Calculated properties

[r2SCAN+rVV10] PtAu₂ intermetallic (space group P3̄m1, no. 164): density of electronic states g(E) within roughly 0.2 eV on either side of the Fermi level = 0.390 states/eV per atom, Fermi velocity averaged over the Fermi surface = 8.553 10⁵ m/s
[GFN1-xTB (tight binding)] tungsten hafnium molybdenum sulfide (WHfMo₂S₈) (space group P6̄m2, no. 187), in the WTiMo₂S₈ lattice (remark: doubtful: it relaxed to a cell whose proportions differ from the given one's by over 8%): calculated smallest valence-to-conduction band gap at the same k-point = 0.669 eV
[GGA-PBEsol] Eu₂NiPdZn₂Al₄ (space group Amm2, no. 38): ΔEf = -0.50 eV per atom
[HSE06] niobium arsenide (NbAs) (space group I4₁md, no. 109), ε_biax = +2.4% in the (100) plane: calculated band gap Eg = 0.00 eV; vs lab value: unstrained NbAs (I41md): band gap = 0 eV (a metal, no gap)
[PET-OMAD-S (machine-learned potential)] Pb₃CdSe₂Te₂ (space group R3̄m, no. 166): lowest zone-center optical phonon frequency (negative if imaginary) = 44.43 cm^-1
[HSEsol] Cr₂Mn₃Al intermetallic (space group P4/mmm, no. 123), ε_biax = +1.5% in the (001) plane: lowest zone-center optical phonon frequency (negative if imaginary) = 127.1 cm^-1
[r²SCAN] LiO (space group P-6m2): mean atomic volume = 8.2 Å³/atom; vs lab value: LiO (P63/mmc): volume = 8.47 Å³/atom (diffraction)
[PET-MAD-S 1.6 (machine-learned potential)] BaZnGa2Al (space group I-4m2), -2% uniaxial strain along [001]: lowest zone-center optical phonon frequency (negative if imaginary) = 61.17 cm^-1
[HSE06+D3(BJ)] sodium thorium bromide (Na₂ThBr₆) (space group P3̄1m, no. 162): calculated band gap Eg = 5.44 eV
[MACE-MPA-0 (machine-learned potential)] Lu₄Se₃O₄ (space group Amm2, no. 38) (remark: without LO-TO splitting): highest-frequency Γ mode without LO–TO splitting = 437 cm^-1
[HISS] lutetium scandium boride (Lu₃ScB₈) (space group P6/mmm, no. 191): density of electronic states g(E) within roughly 0.4 eV on either side of the Fermi level = 0.207 states/eV per atom, Voigt–Reuss–Hill shear modulus = 203.0 GPa, polycrystalline Young's modulus (Hill) = 451.3 GPa, elastic tensor component C11 = 492.9 GPa, elastic tensor component C12 = 50.88 GPa, elastic tensor component C13 = 64.07 GPa
[r²SCAN] L12 CrPd₃ (space group Pm3̄m, no. 221) (remark: not the ground state): mean atomic volume = 14.7 Å³/atom
[r²SCAN] NaRa₂O₆I (space group Fm3̄m, no. 225): ΔEf = -1.96 eV per atom
[GGA-PBEsol] TaZrWMo intermetallic (space group F4̄3m, no. 216): ΔEf = 0.01 eV per atom
[r2SCAN-L] TaVN (space group P31m): density of electronic states g(E) within roughly 0.2 eV on either side of the Fermi level = 0.431 states/eV per atom
[HSE06] strontium lead telluride (Sr₃PbTe₄) (space group Pmmm, no. 47): calculated smallest valence-to-conduction band gap at the same k-point = 2.206 eV
[LDA] B19 WIr (space group Pmma), +1.6% biaxial strain in the (001) plane, other dimensions held: density of electronic states g(E) within roughly 0.2 eV on either side of the Fermi level = 0.613 states/eV per atom, Fermi velocity averaged over the Fermi surface = 5.880 10⁵ m/s, E(ε) − E(0) = 20.00 meV/atom, avg. in-plane stress (+ = tension) = 13.54 GPa
[r²SCAN] K3ClI2 (space group P-3m1): ΔEf = -1.94 eV per atom
[r²SCAN] strontium tantalum oxide (SrTa₂O₆) (space group C2/m, no. 12), [100]–[010] shear strain: +3.6%: E(ε) − E(0) = 2.893 meV/atom, shear stress σs = 1.753 GPa
[r²SCAN] Ti₂Zn intermetallic (space group P6₃/mmc, no. 194), in the Ti₂Al lattice (remark: doubtful: the cells may be in different spin or electronic states, so their differences needn't come from the stated change): density of electronic states g(E) within roughly 0.2 eV on either side of the Fermi level = 0.439 states/eV per atom, direction-averaged ωp = 1.882 eV, intraband plasma frequency ωp (E ∥ ab) = 1.775 eV, intraband plasma energy for polarisation parallel to the c axis = 2.080 eV, directionally averaged resistivity–mean free path product = 44.24 10⁻¹⁶ Ω m², ab-plane ρ × λ = 52.64 10⁻¹⁶ Ω m²
[WC] Ru₂NiAl₃ intermetallic (space group P3̄m1, no. 164), under an applied pressure of 2.5 GPa: density of electronic states g(E) within roughly 0.2 eV on either side of the Fermi level = 0.235 states/eV per atom
[CAM-B3LYP] ordered Mg₀.₂₅Cd₀.₂₅Zn₀.₅Se (space group I4̄2m, no. 121): elastic tensor component C44 = 33.66 GPa, VRH Poisson's ratio = 0.310, polycrystalline P-wave velocity = 4.358 km/s, polycrystalline shear wave velocity = 2.285 km/s, ΘD (elastic) = 259.2 K
[r²SCAN] strontium telluride (Sr₄Te₃) (space group R3̄m, no. 166), uniaxially strained by +1% along [112̄0]: mean atomic volume = 41.7 Å³/atom
[rVV10] SrGe₂Br₃Cl₃ (space group Cm, no. 8) (remark: doubtful: the cell and its end members may not have kept one structure): energy of mixing ΔE_mix (reference states: SrGe₂Br₆ and SrGe₂Cl₆, both in space group C2/m) = -0.009 meV/atom
[GGA-PBEsol] TaNi₅ intermetallic (space group F4̄3m, no. 216), uniaxially strained by +2.4% along [111] (remark: without LO-TO splitting): highest-frequency Γ mode without LO–TO splitting = 461 cm^-1
[PET-MAD-S 1.6 (machine-learned potential)] AgHg2BSe4 (space group Pmn21): mean atomic volume = 24.1 Å³/atom
[HSE06] Ta5W (space group P-3m1): mean atomic volume = 17.7 Å³/atom
[r²SCAN] ordered In₀.₂₅Al₀.₇₅Sb (space group Pmm2, no. 25), +1.6% [100] uniaxial strain, lateral dimensions fixed: E(ε) − E(0) = 2.347 meV/atom, uniaxial stress σ (positive in tension) = 1.506 GPa
[r²SCAN] Nb₃Au intermetallic (space group P4/mmm, no. 123): ΘD (elastic) = 274.6 K; vs lab value: Nb3Au (A15, Pm-3n): Debye temperature = 280 K (calorimetric)
[r2SCAN+rVV10] NbMoSe2Te2 (space group P3m1): a-axis length = 3.501 Å, lattice constant c = 13.60 Å, mass density = 6.927 g/cm^3, mean nearest-neighbour (NN) spacing = 2.635 Å
[optB88-vdW] Mg4Rh3Cu (space group R-3m): density of electronic states g(E) within roughly 0.2 eV on either side of the Fermi level = 0.347 states/eV per atom
[r²SCAN] Nb₄AgPd intermetallic (space group Cmmm, no. 65): mass density = 9.455 g/cm^3, mean nearest-neighbour (NN) spacing = 2.788 Å, mean bond length at the Pd site for 12-fold coordination = 2.921 Å, mean bond length at the Ag site for 12-fold coordination = 2.923 Å